Simulation summary

Q: What does HSE06 give for tetragonal ScRuCo2C (P4/mmm) (remark: doubtful)?
A: The volume is 12.1 Å³ per atom.

Task: estimate the HSE06+BSE result for delafossite CuAlO2 (R-3m) ((10-10) plane strained biaxially by +3%, remaining dimensions unchanged) (remark: doubtful: the reference from which the result counts may be unsound).
Answer: binding energy of the lowest direct exciton 0.900 eV

Q: What does r2SCAN+D3(BJ) give for ZnAl2O4 spinel (Fd-3m)?
A: The volume is 9.3 Å³ per atom.
In experiments on it, the volume is 9.44 Å³/atom (diffraction).

Task: estimate the PET-OMAD-S (machine-learned potential) result for orthorhombic Rb2TlKH4 (Cmmm) (lattice parameters set to CsRb2KH4 values) (remark: without LO-TO splitting).
Answer: top optical phonon 739 cm⁻¹

Task: estimate the PBEsol result for orthorhombic Ti2PtAl5 (Cmmm).
Answer: resistivity at 300 K 15.4 μΩ cm

Task: estimate the r2SCAN result for orthorhombic In5P3As2 (Imm2).
Answer: energy of formation -0.38 eV per atom

Q: What does LDA give for tetragonal Pt8NiAu (P4/m)?
A: The density of states within about 0.4 eV of the Fermi level is 1.469 states/eV per atom, the spin polarisation near the Fermi level is -8.79 % and the largest spin moment on one atom is 0.454 μB.

Q: What does PBEsol give for tetragonal Sc2CuSn (P4/mmm)?
A: The density of states within about 0.2 eV of the Fermi level is 0.834 states/eV per atom, the mean Fermi velocity is 2.610 10⁵ m/s, the shear modulus (Hill average) is 31.23 GPa, the Young's modulus (Hill average) is 83.60 GPa, the elastic constant C11 is 112.0 GPa and the elastic constant C12 is 67.09 GPa.

Task: estimate the PBEsol result for trigonal Fr6Te2SeS (P3).
Answer: static permittivity 8.6

Q: What does rVV10 give for antimonselite (Sb2Se3)?
A: The volume is 28.8 Å³ per atom.
Experiment gives it a volume of 26.92 Å³/atom (diffraction).

Q: What does OFR2 give for tetragonal TiNi4Al5 (P4/mmm)?
A: The energy of formation is -0.62 eV per atom.

Task: estimate the PBEsol result for Y2SSeH2 (P-3m1).
Answer: elastic constant C13 43.79 GPa, elastic constant C33 179.3 GPa, elastic constant C44 74.43 GPa, Poisson's ratio (Hill average) 0.191, longitudinal speed of sound in a polycrystal 6.025 km/s and transverse speed of sound in a polycrystal 3.723 km/s

Task: estimate the M05 result for rhombohedral GeHfO3 (R3m).
Answer: computed smallest direct gap 5.859 eV

Q: What does r2SCAN give for orthorhombic BaCuAs2 (Cmcm) ((001) plane strained biaxially by -0.5%)?
A: The computed band gap is 0.00 eV.

Q: What does PBEsol give for monoclinic AgCuN2 (C2/m)?
A: The mean distance from the N site to its 2 nearest neighbours is 1.896 Å.

Task: estimate the PET-OMat-S (machine-learned potential) result for hexagonal TiBiS2 (P-6m2) ([11-20]–[0001] shear strain: +5.4%).
Answer: lowest optical phonon at the zone centre (negative if imaginary) 40.20 cm⁻¹